- Ga2Mg4Nd (0 1 0) surface in Cmmm: r2SCAN meta-GGA work function 3.79 eV
- RhRe3 in P63/mmc: r²SCAN, from the optical spectrum plasma energy of the free electrons 5.99 eV
- Mn2MgSi2 in I4/mmm: r2SCAN meta-GGA volume 15.0 Å³/atom
- Ni3Si in Pm-3m: r2SCAN meta-GGA volume 10.4 Å³/atom
- InSr3P3 in Pnma: r²SCAN+rVV10 lattice thermal conductivity in its best direction at 300 K by the Boltzmann equation in r2SCAN 3.31 W/(m K)
- Ta2Si (ditantalum silicide) in Pnma: r2SCAN meta-GGA shear modulus 123 GPa, Young's modulus 312 GPa
- beta-niobium oxynitride: r2SCAN meta-GGA calculated least direct gap 2.11 eV; vs measured: NbON (P21/c): band gap 2.1 eV (film)
- chalcopyrite ZnSnP2 in I-42d: r²SCAN's bands and phonons, by Fröhlich's formula Fröhlich coupling α of the more strongly coupled carrier, with r2SCAN's phonons 0.2